Ge3Si3N8 in Cc, at 20 GPa
functional: DFT (PBE)
remark: doubtful
orientationally averaged effective hole mass (harmonic average): 1.414 m₀

bcc Cs
functional: DFT (PBE)
N(E) within ~0.2 eV of E_F: 1.282 states/eV per atom
average Fermi velocity: 5.437 10⁵ m/s
stiffness matrix element C11: 2.18 GPa
stiffness matrix element C12: 1.89 GPa
stiffness matrix element C44: 1.41 GPa
G_VRH: 0.62 GPa
lab value: C11 = 2.47 GPa (bcc), C12 = 2.06 GPa (cubic, single crystal, 78 K), C44 = 1.48 GPa (bcc, single crystal, 78 K), shear modulus = 0.65 GPa (bcc)

MoB₄ in Pnnm, No. 58, lattice parameters set to CrB₄ values
functional: DFT (r2SCAN)
N(E) within ~0.4 eV of E_F: 0.067 states/eV per atom

Eu₃Pd₁₂Ag₈P₆ in Fm-3m, No. 225
functional: PBE+U
cell volume per atom: 17.7 Å^3/atom

FeCo₂Pt in Pmmm, No. 47
functional: DFT (PBEsol)
ΔH_f: -0.03 eV per atom

CdTe in P6₄22, No. 181
functional: optB88-vdW
remark: doubtful: the cell's symmetry or starting geometry may have kept it from a lower structure
G_VRH: 14.94 GPa
E_Hill: 39.70 GPa
Poisson's ratio ν_H in the Hill approximation: 0.328
polycrystalline longitudinal sound velocity: 3.108 km s⁻¹
transverse sound velocity v_t of the polycrystalline aggregate: 1.571 km s⁻¹
Debye temperature (elastic): 163.6 K
lab value: CdTe (F-43m): shear modulus = 14 GPa (polycrystal, 298 K), Poisson's ratio = 0.4; CdTe (cubic, F-43m): Debye temperature = 160 K; CdTe (phase not stated): Young's modulus = 35.9 GPa (polycrystal, 77 K, hot-pressed Irtran); CdTe (zincblende, F-43m): longitudinal speed of sound = 3.4 km/s (300 K), transverse speed of sound = 1.7 km/s (300 K)

In₃BP₂As₂ in Cm, No. 8
functional: revPBE
remark: doubtful: it includes the strain energy of another functional's geometry
ΔH_f: -0.03 eV per atom

TaNb₃N₄ in Pmm2, No. 25
functional: DFT (PBEsol)
remark: without LO-TO splitting
highest optical phonon frequency at Γ: 614 cm^-1

Li2Cu2MoS4 in I-42m
functional: DFT (PBEsol)
net spin moment: 0.21 μB/atom

InGaSe₂, 2D sheet, -1.5% equibiaxial in-plane strain
functional: hybrid DFT (HSE06)
remark: doubtful
ionization potential (IP): 6.60 eV

hcp Fe in P63/mmc, +1.5% uniaxial strain along [11-20]
functional: EAM (force field)
remark: without LO-TO splitting
highest optical phonon frequency at Γ: 240 cm^-1

Y₃InC in Pm-3m, No. 221, +2.4% biaxial (110) strain at constant perpendicular cell length
functional: DFT (r2SCAN)
lowest zone-centre optic mode frequency (negative when imaginary): 85.67 cm^-1

Mn₆InGaN₂ in P4/mmm, No. 123
functional: MACE-MPA-0 (machine-learned potential)
G_VRH: 73.54 GPa
E_Hill: 185.0 GPa
stiffness matrix element C11: 211.6 GPa
stiffness matrix element C12: 79.88 GPa
stiffness matrix element C13: 83.98 GPa
stiffness matrix element C33: 226.6 GPa

Sn3N4 in P63
functional: HSE06@PBE
calculated energy gap: 1.31 eV
lab value: Sn3N4 (Fd-3m): band gap = 1.6 eV (powder, soft X-ray absorption and emission spectroscopy)

Ruddlesden-Popper Ba₂PbO₄
functional: DFT (PBE)
cell volume per atom: 18.9 Å^3/atom
lab value: volume = 17.53 Å³/atom (diffraction)

tetragonal PbTiO3 in P4mm, -1% biaxial strain in the (001) plane
functional: DFT (PBEsol)
lowest zone-centre optic mode frequency (negative when imaginary): 97.64 cm^-1
orientationally averaged electronic relative permittivity ε_r,∞: 6.930
orientationally averaged refractive index in the long-wavelength limit: 2.632
birefringence (n_e − n_o): -0.107
lab value: unstrained PbTiO3 (P4mm): electronic permittivity = 7 (300 K), refractive index = 2.668 (ceramic, at 633 nm)

SnGe in Pmna, No. 53, +0.5% biaxial strain parallel to (001)
functional: GFN1-xTB (tight binding)
total energy per atom referenced to zero strain: 0.423 meV per atom
mean in-plane stress (negative in compression): 0.363 GPa

TiTaSiGe in Pmmm, No. 47
functional: DFT (PBEsol)
remark: doubtful: it includes the strain energy of another functional's geometry
ΔH_f: -0.40 eV per atom

HfWS₂Se₂, 2D sheet
functional: WC
calculated energy gap: 0.00 eV

Mn₃ZnTe₄ in P-43m, No. 215, lattice parameters set to ZnCd₃Te₄ values
functional: DFT (r2SCAN)
net spin moment: 1.88 μB/atom

CoAsP in Pbca
functional: DFT (PBE)
cell volume per atom: 14.3 Å^3/atom

GaAl₃P₂As₂ in Pm, No. 6
functional: GLLB-SC
orientationally averaged effective hole mass (harmonic average): 0.311 m₀

Sb₂Ga₂P₃As in Pm, No. 6
functional: DFT (PBE)
ΔH_f: -0.04 eV per atom

HfTi₂N₃ in P-3m1, No. 164
functional: TPSS
calculated energy gap: 0.00 eV